compound  space group  case  method  remark  result  expt.
Ni3Y  Pm-3m  -  PBEsol  -  bulk modulus B 135 GPa  -
Al2InBP4  R3m  -  LDA  -  calculated min. direct gap 0.338 eV  -
Cd6S3Se2Te  Cm  -1% uniaxial strain along [001]  Stillinger-Weber (force field)  -  energy relative to the unstrained structure 0.663 meV per atom; uniaxial stress σ (positive in tension) -0.784 GPa  -
InH3O3  P6_3/m  -  PBEsol  -  calculated band gap Eg 2.53 eV  InH3O3 (cubic, Im-3): band gap 4.99 eV (powder, UV-vis diffuse reflectance)
Ni3Co2Si10  R-3m  -  SevenNet-l3i5 (machine-learned potential)  -  lowest zone-centre optic mode frequency (negative when imaginary) 44.79 cm⁻¹  -
TlZnSc  P6_3/mmc  -  MACE-MPA-0 (machine-learned potential)  -  V/N 20.7 A^3/atom  -
Mo2AlCuO8  P2  -  r2SCAN  -  V/N 10.3 A^3/atom  -
CsCl-type cobalt aluminide  -  on the lattice of CoFe  CHGNet 0.3.0 (machine-learned potential)  -  shear modulus (VRH average) 64.66 GPa; Hill Young's modulus EH 174.4 GPa; C11 260.2 GPa; C12 158.6 GPa; C44 75.98 GPa; Poisson's ratio (Voigt–Reuss–Hill average) 0.349  unstrained CoAl (B2, Pm-3m): Young's modulus 294 GPa
Nb2Ta4N3  Cm  +1% biaxial strain in the (001) plane  rSCAN  -  DOS within ~0.2 eV of EF 0.349 states/eV per atom  -
Zn3SiO5  P4/nmm  -1% biaxial strain in the (001) plane  LDA  doubtful  hole effective mass (harmonic mean over directions) 1.408 m_0  -
rutile-type silica  -  at 6 GPa  PBE+D3  -  enthalpy relative to the I4/mmm phase -259.8 meV per atom  -
PdPtS4  -  sheet, -3% biaxial strain in its plane  PBE0@PBE  -  calculated min. direct gap 2.694 eV  -
ordered Ge0.25Si0.75O2  P2/m  -  RPBE  -  calculated min. direct gap 3.951 eV  -
SnMnCa  P4/nmm  -  LDA  not the ground state  DOS within ~0.2 eV of EF 0.803 states/eV per atom; spin polarization P close to the Fermi level -24.64 %; largest atomic spin magnetic moment 3.861 Bohr magnetons  -
ZrSeTe  -  sheet, +2% uniaxial strain in its plane, at right angles to a shortest lattice vector, other dimensions held  r2SCAN  -  work function 4.93 eV  -
ordered CsPbCl1.5Br1.5  Pmm2  -  r2SCAN  doubtful: the result may have an error that comes from the set-up or the analysis  electron effective mass 0.26 m_0  -